ordered MoSe0.5Te1.5 [Pmn2_1], 2D sheet, layer count 2 / r²SCAN+rVV10 (remark: doubtful) / electron affinity (EA) 3.77 eV
A-type lutetium oxide, (0001) facet, 5.8 Å thick layer / PBEsol / electron affinity (EA) 3.22 eV [experimental value: Lu2O3 (Ia-3): electron affinity 2 eV]
KLaTi2O6 [I-42m], (100) surface, 5.5 Å film / r²SCAN+rVV10 / electron affinity (EA) 1.79 eV
Pt2SSe5Sn [Cm], 2D sheet, layer count 2 / PBE+D3(BJ) (remark: doubtful) / electron affinity (EA) 4.78 eV
alpha-germanium selenide [Pnma], 2D sheet, layer count 2 / LDA / electron affinity (EA) 3.85 eV [experimental value: GeSe (Pnma): electron affinity 4.27 eV (ionisation energy less the band gap)]
PtSe2Te2Ti [Cm], 2D sheet, 1-layer-thick film / LDA (remark: doubtful) / electron affinity (EA) 4.81 eV
InGaAlAs3 (indium gallium aluminum arsenide) [Imm2], (100) facet, 4.1 Å thick layer / PBEsol / electron affinity (EA) 3.76 eV
B1 cesium bromide, (001) facet, 14.4 Å thick layer / LDA / electron affinity (EA) 1.25 eV
MgSn3O4 [I4mm], sheet, 2 layers / PBEsol+D3 (remark: doubtful) / electron affinity (EA) 2.41 eV
ordered GaAs0.2Sb0.8 [I-4m2], (100) facet, 6.5 Å thick layer / PBE / electron affinity (EA) 4.49 eV
Bi2Sb2Se5Te, 2D sheet / PBE / electron affinity (EA) 5.04 eV
Sc2AlN3 [I4/mmm], (110) surface, 4.4 Å film / LDA / electron affinity (EA) 2.94 eV
Bi2Sb2Se3Te3, 2D sheet / LAK / electron affinity (EA) 4.58 eV
zinc-blende copper(I) chloride [F-43m], (110) facet, 11.2 Å thick layer / HSE06 / electron affinity (EA) 3.51 eV
ordered In0.5Ga0.5Se [R3m], 2D sheet, layer count 2 / PBE+D3(BJ) (remark: doubtful) / electron affinity (EA) 4.73 eV
lithium nitride hydride [I4_1/a], (001) facet, 9.8 Å thick layer / PBE+D4 / electron affinity (EA) 1.30 eV
hafnium oxide [P4_2/nmc], (100) facet, 8.9 Å thick layer / r2SCAN / electron affinity (EA) 1.58 eV [experimental value: HfO2 (phase not stated): electron affinity 2.7 eV]
S3SeTeZn5 [Imm2], (100) facet, 6.0 Å thick layer / PBE / electron affinity (EA) 3.77 eV
AsGa3Sb2 [I-4m2], (100) facet, 4.2 Å thick layer / r2SCAN / electron affinity (EA) 4.01 eV
ordered GeS0.5Te0.5 [Cm], (010) facet, 8.1 Å thick layer / optB88-vdW / electron affinity (EA) 4.24 eV
lithium hydroxide [P4/nmm], 2D sheet, layer count 3 / r²SCAN+D4 / electron affinity (EA) 0.59 eV
ordered Ga0.5Al0.5P [P-4m2], (100) facet, 13.6 Å thick layer / PBEsol / electron affinity (EA) 4.57 eV
BiCdClO2 [P2_1/m], 2D sheet, 1-layer-thick film / PBE0@PBE / electron affinity (EA) 3.16 eV
zinc-blende titanium carbide, (110) facet, 8.3 Å thick layer / PBEsol / electron affinity (EA) 3.39 eV
InGa2Sb3 (indium gallium antimonide) [Imm2], (100) facet, 6.6 Å thick layer / PBEsol / electron affinity (EA) 4.58 eV
CdI2-type magnesium iodide, 2D sheet, layer count 3 / PBE+D3(BJ) / electron affinity (EA) 2.73 eV
zinc sulfide [P4_2/mnm], (001) facet, 15.2 Å thick layer / PBE / electron affinity (EA) 3.64 eV [experimental value: ZnS (zincblende, F-43m): electron affinity 3.9 eV]
As2Se3 [C2/m], sheet, 2 layers / PW91 / electron affinity (EA) 4.45 eV
Mg2STe3Zn2 [Cm], (010) facet, 4.3 Å thick layer / PBE / electron affinity (EA) 2.80 eV
Ga6S3SeTe2, 2D sheet / PBEsol (remark: doubtful) / electron affinity (EA) 4.35 eV
Ge2SbScSe5 [P3m1], 2D sheet, 1-layer-thick film / rev-vdW-DF2 (remark: doubtful) / electron affinity (EA) 5.58 eV
stishovite (silica), (110) facet, 5.9 Å thick layer / PBE / electron affinity (EA) 4.01 eV [experimental value: SiO2 (amorphous): electron affinity 0.9 eV (300 K, approximate)]